Computed values

Q: What does LDA give for monoclinic Hg4SSe3 (Cm)?
A: The lowest optical phonon at the zone centre (negative if imaginary) is 19.10 cm⁻¹.

Task: estimate the SevenNet-0 (machine-learned potential) result for fluorite-type PtGa2 (Fm-3m) (+1.6% biaxial strain in the (001) plane, other dimensions held).
Answer: lowest optical phonon at the zone centre (negative if imaginary) 119.1 cm⁻¹

Task: estimate the PET-OMat-S (machine-learned potential) result for L10 FePt (P4/mmm) (+1.5% biaxial strain in the (001) plane, other dimensions held).
Answer: lowest optical phonon at the zone centre (negative if imaginary) 175.0 cm⁻¹

Q: What does PBEsol give for CsNiCl3-type CdCsBr3?
A: The lowest optical phonon at the zone centre (negative if imaginary) is 20.65 cm⁻¹, the mean electronic relative permittivity is 3.568, the long-wavelength refractive index (mean over directions) is 1.889 and the birefringence (extraordinary less ordinary index) is 0.044.
As measured, it has a refractive index of 1.76 (hexagonal, at 1000 nm).

Q: What does PBEsol give for hexagonal InSbS2 (P-6m2)?
A: The lowest optical phonon at the zone centre (negative if imaginary) is -40.30 cm⁻¹.

Q: What does PBE+D3(BJ) give for InGaSe2 (P-6m2)?
A: The lowest optical phonon at the zone centre (negative if imaginary) is 18.06 cm⁻¹.

Q: What does PBEsol give for K2NaAlF6 (Fm-3m) (+2% biaxial strain in the (110) plane)?
A: The lowest optical phonon at the zone centre (negative if imaginary) is 27.42 cm⁻¹, the mean electronic relative permittivity is 2.000 and the long-wavelength refractive index (mean over directions) is 1.414.
In experiments on unstrained K2NaAlF6 (Fm-3m), the refractive index is 1.376 (at 589 nm).

Task: estimate the r²SCAN result for half-Heusler NiLuSb (F-43m) (+3.6% equibiaxial strain in (111)).
Answer: lowest optical phonon at the zone centre (negative if imaginary) 139.5 cm⁻¹